Computed values

Crystal, Space group, Theory, Volume [Å³ per atom], experimental value
rock salt CaTe, -, r2SCAN+rVV10, 32.0, volume = 31.93 Å³/atom (diffraction)
BiLuS3, "Pnma, orthorhombic", r2SCANh, 24.2, -
Ru2Ta3, "Cmmm, orthorhombic", r2SCAN, 16.1, -
INbTe, "R3m, rhombohedral", r2SCAN+rVV10, 29.1, -
Sc3ZrNb2N6, Cmcm, PBEsol, 10.9, -
AsLaO, "Cmcm, orthorhombic", PBEsol, 19.5, -
AgAsS2, "R-3, rhombohedral", r2SCAN+rVV10, 21.2, volume = 21.44 Å³/atom (diffraction)
WSiC2, P63/mmc, r2SCAN, 9.2, -